formula; space group; system; theory; remark; result; experiment
Nb3Mn; Cmmm; -; r²SCAN+rVV10; -; V/N 16.1 Å3/atom; -
SnGe5S2Te4; Cm; uniaxially strained by +2% along [100], zero transverse strain; r2SCAN; -; calculated bandgap energy 0.49 eV; -
double perovskite Ca3WO6; -; -1.2% (100) biaxial strain; HSE06; -; calculated bandgap energy 4.77 eV; unstrained Ca3WO6 (P21/c): band gap 3.6 eV (powder, diffuse reflectance)
Sr4GeTeI2; P2/m; uniaxial [100] strain of +1.5%; PBEsol+D3(BJ); -; calculated bandgap energy 0.00 eV; -
Mg6NiPtPd4; I4/mmm; uniaxially strained by +1.6% along [001], zero transverse strain; r²SCAN+SOC; -; D(E) averaged from about 0.4 eV below to about 0.4 eV above EF 0.291 states/eV per atom; -
Ga2Al2PAs3; Fmm2; -1.5% (001) biaxial strain; PBEsol; without LO-TO splitting; maximum zone-center phonon frequency (no LO-TO splitting) 418 cm-1; -
CdZn2O3; Imm2; -; optB86b-vdW; -; V/N 13.4 Å3/atom; -
TlSnSe3; P-31m; -; HSE06+D3(BJ); doubtful: it includes the strain energy of another functional's geometry; formation enthalpy -0.20 eV atom⁻¹; -